DFT results

| Compound | Symmetry | System | Functional | Remark | Volume [Å³/atom] | measured |
|---|---|---|---|---|---|---|
| AuCa2As | Fm-3m | - | DFT (PBEsol) | - | 22.8 | - |
| Bi2Sn6AuPd | C2 | - | DFT (PBEsol) | - | 25.2 | - |
| SnSi5C6 | P3m1 | pressurized to 3 GPa | PET-OMat-S (machine-learned potential) | - | 11.2 | - |
| ordered Ta0.5Nb0.5C | P-6m2 | - | r²SCAN+SOC | - | 11.5 | - |
| ordered Ga0.5Al0.5Sb | R3m | - | PBE+D3(BJ) | - | 29.3 | - |
| Zr3Si3Sb8 | P-6 | - | DFT (PBEsol) | - | 23.4 | - |
| B2NSb | P3m1 | (0001) plane strained biaxially by +2% | SevenNet-0 (machine-learned potential) | doubtful: it relaxed to a cell whose proportions differ from the given one's by over 8% | 11.6 | - |
| TiHfSr2O6 | C2/m | - | optB88-vdW | - | 13.0 | - |
| NaCl-type lanthanum monoarsenide | - | - | DFT (PBEsol) | - | 28.5 | volume 28.72 Å³/atom (diffraction) |
| SnTlCsF6 | P3m1 | - | DFT (LDA) | doubtful: it relaxed to a cell whose proportions differ from the given one's by over 8% | 16.6 | - |
| ordered Al0.75In0.25P | P-43m | - | r²SCAN+D3(BJ) | - | 21.4 | - |
| ordered Si0.5Ge0.5 | R-3m | (10-10) plane strained biaxially by +1% | PET-OMat-S (machine-learned potential) | - | 22.3 | - |
| ordered HgS0.5Se0.5 | P3m1 | (0001) plane strained biaxially by -3% | Stillinger-Weber (force field) | - | 25.7 | - |
| Ag3Pd | P-6m2 | - | CHGNet 0.3.0 (machine-learned potential) | - | 17.2 | - |
| Cd4SSeTe2 | Pm | at 1 GPa | DFT (PBEsol) | - | 30.2 | - |
| Pt3W | I4/mmm | (001) plane strained biaxially by -1.5% | PET-OMat-S (machine-learned potential) | - | 15.3 | - |